Simulation summary

At the DFT-HSE06 level, monoclinic Al₃GaP₂NAs in Pm shows a volume per atom of 18.1 Å3/atom.
According to r²SCAN+D3(BJ)-ATM, tetragonal LiNa₂PO₄ in I4̄2m has an average electron effective mass of 0.54 m_0.
According to DFT-PBEsol, tetragonal Pt₂FeNb in P4/mmm has a longitudinal wave speed cL in a polycrystal of 5.406 km/s, a transverse wave speed cT in a polycrystalline solid of 3.065 km/s and a Debye characteristic temperature from elastic data of 418.3 K.
At the DFT-HSE06 level, orthorhombic AuAgMg₄Eu₂ in Amm2 shows a computed energy band gap of 0.00 eV.
According to DFT (LDA), kesterite ZnAg₂GeS₄ in I4̄ has a volume per atom of 20.3 Å3/atom.
At the vdW-DF level, tetragonal Ta₂Se in P4/nmm (+3% biaxial strain parallel to (001), zero out-of-plane strain) shows a N(E) within ~0.2 eV of EF of 0.590 states/eV per atom, a strain energy Es of 30.61 meV per atom and a mean in-plane stress σ∥ (positive = tensile) of 7.618 GPa.
According to DFT-HSE06, monoclinic AgRhIrCa₂ in Cm has a computed energy band gap of 0.00 eV.
According to OFR2, Ca2Rh2Zn in Immm has a volume per atom of 19.8 Å3/atom.
According to DFT-PBEsol, rhombohedral TlNa₂PBr₆ in R3̄ has a volume per atom of 32.1 Å3/atom.
According to MACE-MPA-0 (machine-learned potential), trigonal MoNaCsCl₆ in P312 (ε_biax = +1.2% in the (0001) plane) has a strain energy Es of 0.453 meV per atom and a mean in-plane stress σ∥ (positive = tensile) of 0.174 GPa.
According to r²SCAN+D3(BJ), orthorhombic AgZnAsO₄ in Cmcm has a volume per atom of 12.0 Å3/atom.
At the GAM level, orthorhombic tantalum phosphide in Pnma (remark: doubtful: it relaxed to a cell whose proportions differ from the given one's by over 8%) shows a lowest Γ-point phonon frequency excluding acoustic modes (imaginary reported as negative) of 134.1 cm⁻¹.
According to OFR2, tetragonal GaRhSr in P4/nmm (ε_biax = +0.75% in the (001) plane) has a volume per atom of 23.3 Å3/atom.
At the DFT-PBEsol level, SrMg2H6 in P-31m (-2.25% biaxial strain in the (11-20) plane) (remark: without LO-TO splitting) shows a highest phonon wavenumber at q = 0 (without LO–TO splitting) of 1356 cm⁻¹.
At the PET-OMat-S (machine-learned potential) level, Al2InP3 in P3m1 shows a volume per atom of 22.6 Å3/atom.
According to DFT-r2SCAN, Cu6GaGe in P-6m2 has a N(E) within ~0.2 eV of EF of 0.304 states/eV per atom.
According to r²SCAN-L, monoclinic GaInB₂P₃Sb in Cm (remark: doubtful: it includes the strain energy of another functional's geometry) has a ΔEf of -0.03 eV/atom.
According to DFT-r2SCAN, orthorhombic CuNiLaCa in Amm2 (ε_[001] = -1.5%, uniaxial) has a N(E) within ~0.2 eV of EF of 0.720 states/eV per atom, a ⟨vF⟩ of 3.557 10⁵ m/s, a strain energy Es of 0.460 meV per atom and a σ (uniaxial, tension positive) of -0.515 GPa.
According to DFT-PBEsol, Ti3MnFe2 in P4/mmm (at 4 GPa) has a volume per atom of 12.3 Å3/atom.
According to DFT (LDA), Ti2S2SeTe in P3m1 has a N(E) within ~0.2 eV of EF of 0.394 states/eV per atom.
At the GW (G0W0 from r²SCAN) level, monoclinic ordered In₀.₅Al₀.₅S in Cm shows a computed smallest valence-to-conduction band gap at the same k-point of 2.007 eV.
According to r²SCAN+rVV10, alpha-molybdenum ditelluride has a volume per atom of 25.8 Å3/atom. Experiment gives it a volume of 24.96 Å³/atom (diffraction).
At the r²SCAN+D4+SOC level, GaAl3P2Sb2 in P-4m2 (+1% uniaxial strain along [001]) shows a volume per atom of 24.3 Å3/atom.
At the PBEsol0 level, B2Ga2Al3P7 in R3m (on the lattice of B2Ga2Al3As7) shows a computed energy band gap of 2.20 eV.
At the DFT-r2SCAN level, orthorhombic ordered Sn₀.₂₅Si₀.₇₅ in Pmn2₁ shows a mass per unit volume of 3.602 g/cm3, a mean nearest-neighbor separation of 2.405 Å, an a-axis lattice constant of 4.015 Å, a unit-cell parameter b of 6.675 Å, a c-axis lattice parameter of 6.984 Å and an average nearest-neighbor distance around Si (CN = 4) of 2.445 Å.
According to SevenNet-l3i5 (machine-learned potential), rhombohedral MnCaF₆ in R3̄ (remark: without LO-TO splitting) has a highest phonon wavenumber at q = 0 (without LO–TO splitting) of 594 cm⁻¹.
According to DFT (LDA), GeSiC2 in R3m (on the lattice of TiSiC2) has a computed energy band gap of 1.29 eV.
According to DFT-r2SCAN, tetragonal AuRaTeF in P4/nmm has an average electron effective mass of 0.31 m_0.
At the PET-OMAD-S (machine-learned potential) level, rhombohedral Ga₄InN₂As₃ in R3m (under 6 GPa) shows a volume per atom of 17.6 Å3/atom.
According to DFT-HSE06, tetragonal Bi₃Ga₂In in I4̄m2 (remark: doubtful: it includes the strain energy of another functional's geometry) has a ΔEf of -0.04 eV/atom.
At the PET-MAD-S 1.6+D3(BJ) (machine-learned potential) level, HfPtSi in F-43m (at 2.5 GPa) shows a κl,avg (300 K) of 35.80 W/mK and an isotopically pure lattice thermal conductivity κ_pure at 300 K, averaged over x, y and z of 37.29 W/mK.
At the r²SCAN+rVV10 level, tetragonal Fe₂BaSi₂N in I4/mmm shows a volume per atom of 15.8 Å3/atom.